Calculations on Zn2SSe in P63mc with PBEsol+D3(BJ) (remark: doubtful: it includes the strain energy of another functional's geometry) yield a formation energy from the elements of -0.70 eV/atom. In the lab, Al0.5In0.5N (alloy, wurtzite, P63mc) shows an optical gap of 2.56 eV (film, sputtered on sapphire, degenerate n-type 10^20-10^21 cm-3, Burstein-Moss shifted). Calculations on a (010)-oriented InAlN2 surface in Cm (6.6 Å thick film) with DFT-r2SCAN yield a calculated electronic band gap of 1.48 eV. Calculations on Bi substituting for Sn (next to 3 Si and 1 Sn) in Sn2Ge3Si3 in P1 (1 in 8) with DFT-PBE (remark: doubtful) yield a ΔE_sub of 0.87 eV. With DFT-PBEsol, we obtain for a (100)-oriented GeSi5 surface in Imm2 (5.8 Å layer with hydrogen surface passivation) a valence band maximum below the vacuum level of 4.78 eV. With MACE-MPA-0+D3(BJ) (machine-learned potential), we obtain for a neutral vacancy on the antimony sublattice (V_Sb) (site 2 of 2) in Bi2Sb2S3Te3 in Cm (30-site supercell, all Δμ = 0 relative to the elemental phases) an E_form of 1.40 eV. Calculations on Sr3AlN3 in P63/m with DFT-PBEsol yield a lattice parameter along the a axis of 7.552 Å, a unit-cell edge length c of 5.333 Å, a D_calc of 4.184 g/cm³, a mean NN distance of 2.142 Å and an average nearest-neighbor distance around Al (CN = 3) of 1.853 Å. Calculations on Si7C in P-43m with Tersoff (force field) yield a V/N of 17.0 Å³ per atom. In the lab, bulk SiO2 (phase not stated) shows a band gap of 8.95 eV. With DFT-HSE06, we obtain for a (010)-oriented SiO2 surface in Pna21 (10.6 Å thick film) a calculated electronic band gap of 5.49 eV. Calculations on a neutral vacancy on the hafnium sublattice (V_Hf) in t-HfO2 ((001) biaxial strain ε = +3%, 24-atom cell, O-rich limit) with SevenNet-l3i5+D3(BJ) (machine-learned potential) yield an E_form of 5.73 eV. Experimentally, AlN (F-43m) has a smallest direct gap of 5.93 eV (film, spectroscopic ellipsometry). Calculations on AlN in Fm-3m with HSE06+D3(BJ) yield a calculated E_g^dir of 7.179 eV. With DFT-r2SCAN, we obtain for cuprostibite (Cu2Sb) an average DOS within approximately ±0.4 eV of the Fermi level of 0.283 states/eV per atom. Calculations on a (11-20)-oriented NiAs-type CrTe surface in P63/mmc (4.1 Å thick film) with DFT-PBE yield an average DOS within approximately ±0.4 eV of the Fermi level of 0.704 states/eV per atom, an electron spin polarization in an energy window around E_F of 84.18 % and a largest on-site spin moment of 3.470 Bohr magnetons. With DFT-PBEsol, we obtain for a (11-20)-oriented HgCd2S2Se surface in P3m1 (6.3 Å thick film) a mean NN distance of 2.497 Å, a height difference between the highest and lowest nuclei in the film of 4.679 Å and a shortest nearest-neighbor distance of 2.455 Å. With DFT-r2SCAN, we obtain for a (110)-oriented TiNbRu2 surface in P4/mmm (6.5 Å thick film) (remark: doubtful) an average DOS within approximately ±0.2 eV of the Fermi level of 0.693 states/eV per atom. With RPBE, we obtain for the (110) surface of MnFePdSi in F-43m (4.1 Å film) a work function of 4.06 eV. Calculations on a neutral vacancy on the mercury sublattice (V_Hg) (2-fold site) in CdHgTe2 in P1 (24-site supercell) with HSE06@PBE yield a calculated largest spacing between adjacent energy levels near the Fermi level of 1.121 eV and a calculated highest occupied to lowest unoccupied eigenvalue gap of 1.121 eV.